{"compound": "rhombohedral Cu11Zn4GeSe16", "space_group": "R3m, #160", "method": "r²SCAN", "cell volume per atom [A^3/atom]": 21.0}
{"compound": "trigonal LiInSeS", "space_group": "P3m1, #156", "method": "r²SCAN", "cell volume per atom [A^3/atom]": 20.3}
{"compound": "rhombohedral LiNbO2", "space_group": "R3m, #160", "method": "r²SCAN", "cell volume per atom [A^3/atom]": 9.6, "experimental value": "LiNbO2 (P63/mmc): volume = 9.66 Å³/atom (diffraction)"}
{"compound": "orthorhombic LiAlSiS4", "space_group": "Pnma, #62", "method": "r²SCAN", "cell volume per atom [A^3/atom]": 18.0}
{"compound": "tetragonal NaTlO2", "space_group": "I-42d, #122", "method": "r2SCAN+rVV10", "cell volume per atom [A^3/atom]": 15.4}
{"compound": "orthorhombic Co2(TeO3)F2", "space_group": "Pnma, #62", "method": "r2SCAN+U", "cell volume per atom [A^3/atom]": 12.6, "experimental value": "volume = 12.46 Å³/atom (293 K, diffraction)"}
{"compound": "trigonal Sn2Sb2Te2Se3", "space_group": "P-3m1, #164", "method": "r²SCAN", "cell volume per atom [A^3/atom]": 30.1}
{"compound": "monoclinic TaVP4", "space_group": "Cm, #8", "method": "r²SCAN", "cell volume per atom [A^3/atom]": 14.8}
{"compound": "tetragonal CsAg3Hg2SnAs4Se12", "space_group": "P-42c, #112", "method": "r2SCAN+rVV10", "cell volume per atom [A^3/atom]": 31.1}
{"compound": "hexagonal GaAlO3", "space_group": "P6_3/mmc, #194", "method": "HSE", "cell volume per atom [A^3/atom]": 9.5}
{"compound": "orthorhombic Mo2N", "space_group": "Cmcm, #63", "method": "r²SCAN", "cell volume per atom [A^3/atom]": 12.0, "experimental value": "Mo2N (I41/amd): volume = 11.76 Å³/atom (diffraction)"}
{"compound": "monoclinic YTiNbO6", "space_group": "P2_1/c, #14", "method": "r²SCAN", "cell volume per atom [A^3/atom]": 11.7}
{"compound": "orthorhombic PtTiO4", "space_group": "Cmmm, #65", "method": "r2SCANh", "cell volume per atom [A^3/atom]": 10.6}
{"compound": "hexagonal Mg2SbN", "space_group": "P6_3/mmc, #194", "method": "r²SCAN", "cell volume per atom [A^3/atom]": 16.7}
{"compound": "tetragonal Mn3Ni2Zn", "space_group": "P4/mmm, #123", "method": "r²SCAN", "cell volume per atom [A^3/atom]": 13.1}
{"compound": "RuP4", "space_group": "P41212", "method": "r²SCAN", "cell volume per atom [A^3/atom]": 15.5, "experimental value": "RuP4 (P-1): volume = 15.44 Å³/atom (diffraction)"}
{"compound": "ZrO", "space_group": "Pm-3m", "method": "r²SCAN", "cell volume per atom [A^3/atom]": 14.2, "experimental value": "ZrO (Fm-3m): volume = 12.33 Å³/atom (diffraction)"}
{"compound": "tetragonal Be3As2", "space_group": "I4_1/acd, #142", "system": "NM calculation", "method": "r²SCAN", "cell volume per atom [A^3/atom]": 14.8}
{"compound": "tetragonal TiV10RuSi4", "space_group": "I-42m, #121", "method": "r²SCAN", "cell volume per atom [A^3/atom]": 12.9}
{"compound": "r-BS", "space_group": "R-3m", "method": "rev-vdW-DF2", "cell volume per atom [A^3/atom]": 13.7}
{"compound": "rhombohedral CsReO4", "space_group": "R3, #146", "method": "PBE0", "cell volume per atom [A^3/atom]": 23.9}
{"compound": "orthorhombic NdScTe6", "space_group": "Pmmn, #59", "method": "r2SCAN+rVV10", "cell volume per atom [A^3/atom]": 29.8}
{"compound": "Mg2PdCu3", "space_group": "P63/mmc", "method": "r²SCAN", "cell volume per atom [A^3/atom]": 14.7}
{"compound": "B-Nb2O5", "space_group": "C2/c", "method": "HSE", "cell volume per atom [A^3/atom]": 12.0, "experimental value": "volume = 11.91 Å³/atom (diffraction)"}
{"compound": "orthorhombic ZnBeTe2", "space_group": "Pna2_1, #33", "method": "HSE", "cell volume per atom [A^3/atom]": 25.4}
{"compound": "tetragonal Cu5HgSn2Te4Se4", "space_group": "P-42m, #111", "method": "r²SCAN", "cell volume per atom [A^3/atom]": 26.1}
{"compound": "monoclinic Zn2Al3SiAsTe7", "space_group": "Pm, #6", "method": "HSE", "cell volume per atom [A^3/atom]": 29.9}
{"compound": "tetragonal La3Ni2C2", "space_group": "I-4m2, #119", "method": "r²SCAN", "cell volume per atom [A^3/atom]": 21.5}
{"compound": "cubic Cs2Pb2O3", "space_group": "I2_13, #199", "method": "r²SCAN", "cell volume per atom [A^3/atom]": 27.1}
{"compound": "tetragonal ScGeSe", "space_group": "P4/nmm, #129", "method": "GGA-PBEsol", "cell volume per atom [A^3/atom]": 18.9}
{"compound": "tetragonal Y5Ru2Bi", "space_group": "I4/mcm, #140", "method": "r2SCAN+rVV10", "cell volume per atom [A^3/atom]": 25.4}
{"compound": "cubic Ti3Tl", "space_group": "Pm-3n, #223", "method": "r²SCAN", "cell volume per atom [A^3/atom]": 18.1}